r2SCAN run on Sc2ZrNb2Sn2H8 [P4/mmm], (104) surface finished: E_surf = 1.04 J/m2
r2SCAN run on Lu2CrTh3O12 [Cmmm, No. 65], temperature: 300 finished: c-axis lattice thermal conductivity at room temperature from the Boltzmann transport equation with r2SCAN = 2.25 W m-1 K-1
r2SCAN run on Ru2SeS3 [P21, No. 4], temperature: 300 finished: LTC in the direction of easiest heat flow at room temperature from the phonon Boltzmann equation at the r2SCAN level = 21.10 W m-1 K-1, mean κ_lat at room temperature with no phonon–isotope scattering (r2SCAN phonon BTE) = 20.98 W m-1 K-1, 4-phonon to total scattering rate ratio for heat-carrying modes (phonon BTE, r2SCAN, 300 K) = 1.9 %, thermal-conductivity-weighted median phonon mean free path at room temperature from r2SCAN BTE calculations = 90.0 nm, lattice thermal conductivity along the a axis at room temperature from the Boltzmann transport equation with r2SCAN = 19.96 W m-1 K-1, κph(300 K) parallel to b from the Peierls–Boltzmann equation at the r²SCAN level = 19.89 W m-1 K-1
r2SCAN run on BaSiC [F-43m] finished: density ρ = 4.01 g/cm3, E_hull (compound itself excluded from the hull) = 690 meV/atom, cohesive energy (E_coh) = 4.46 eV per atom, density of states at the Fermi energy = 0.24 per eV per atom
r2SCAN run on GdLuO3 [Ibca, No. 73] finished: bulk modulus K = 151 GPa
PBEsol run on HfZr2TiReOs3 [P4mm, No. 99] finished: formation energy = -0.50 eV per atom
r2SCAN run on Y6Al2C [Fm-3m, No. 225], spin-orbit: if heavy finished: α²F-weighted log-average phonon energy from r2SCAN, including any correction for SOC = 15.0 meV, clean-limit λL (r2SCAN, SOC-corrected where applicable) = 97 nm, coherence length ξ of the defect-free superconductor from r2SCAN, with any correction for spin-orbit interaction = 454 nm, λ × mean-squared phonon energy from r2SCAN (SOC correction included, if any) = 148 meV²
linear response in r²SCAN run on MgCoB4 [Cmmm, No. 65], spin-orbit: if heavy finished: electron-phonon mass enhancement parameter λ = 0.20
Eliashberg theory (on r²SCAN's linear response, with PBEsol's spin-orbit correction) run on CaYOsIr3 [R3m, No. 160], spin-orbit: if heavy finished: coherence length ξ of the defect-free superconductor from r2SCAN, with any correction for spin-orbit interaction = 27 nm, r2SCAN pairing gap variation over the Fermi surface, with spin-orbit correction if any = 63 %, λ × mean-squared phonon energy from r2SCAN (SOC correction included, if any) = 138 meV²
r2SCAN run on gadolinium molybdate [C2/c, No. 15] finished: shear modulus = 29 GPa, Young's modulus E = 78 GPa
r2SCAN run on La8Ti3W13O51 [P3m1, No. 156], wavelength: 633, thickness: 10 finished: polarization contrast in reflectance at 633 nm = 18 points, ⟨σ_abs⟩/V over the 400–700 nm band for a small sphere in H₂O = 6.5 μm² per μm³, ⟨σ_abs⟩/V over the 700–1350 nm band for a small sphere in H₂O = 45.2 μm² per μm³, ⟨ε2^inter⟩ (λ = 800–2500 nm) = 8.4
r2SCAN run on SrCaZn2O2Te2 [P3m1, No. 156] finished: V/N = 22.4 Å³/atom
r2SCAN run on ZnGa2ZrN4 [P3m1, No. 156] finished: magnetic moment per atom = 0.00 μB/atom
r2SCAN run on Nb6Bi [P4/nmm, No. 129] finished: magnetic moment per atom = 0.00 μB/atom
r2SCAN run on HfTiB4 [P6/mmm] finished: minimum plasma frequency over all directions = 3.78 eV, largest principal plasma frequency = 4.37 eV, plasma frequency along the a axis = 4.37 eV, ωp,b = 4.37 eV, c-axis plasma frequency = 3.78 eV, square root of the Fermi-surface average of v_F² = 7.53 10⁵ m/s
derived from AMSET without the carriers' screening of phonons (r²SCAN's bands fitted to HSE06's, with spin-orbit coupling), and from the phonons' Boltzmann equation (r²SCAN+U) run on Cu2MgO4 [I41/amd, No. 141] finished: maximum p-type thermoelectric figure of merit at 600 K (κL scaled from 300 K) = 0.030
r2SCAN run on CrO2 [Pbcn] finished: V/N = 9.3 Å³/atom; vs experimental value: CrO2 (P42/mnm): volume = 9.50 Å³/atom (diffraction)
r2SCAN run on ScAlTiO5 [Amm2, No. 38] finished: shear modulus = 84 GPa, Young's modulus E = 218 GPa
r2SCAN run on (11-1) Ti2NbC2 surface [C2/c, No. 15] finished: E_surf = 2.48 J/m2
r²SCAN+rVV10 run on Sr2HfSi2O8 [R-3m, No. 166] finished: V/N = 12.0 Å³/atom
r²SCAN+rVV10 run on A15 Ta3Sn finished: magnetic moment per atom = 0.00 μB/atom
r2SCAN run on TiSn2O6 [P42/mnm, No. 136], temperature: 300 finished: c-axis lattice thermal conductivity at room temperature from the Boltzmann transport equation with r2SCAN = 21.16 W m-1 K-1
r2SCAN run on SrCaHgSn [P4/nmm, No. 129] finished: bulk modulus K = 37 GPa
r²SCAN+rVV10 run on Ba2GeSb4S10 [P42/mbc, No. 135] finished: magnetic moment per atom = 0.00 μB/atom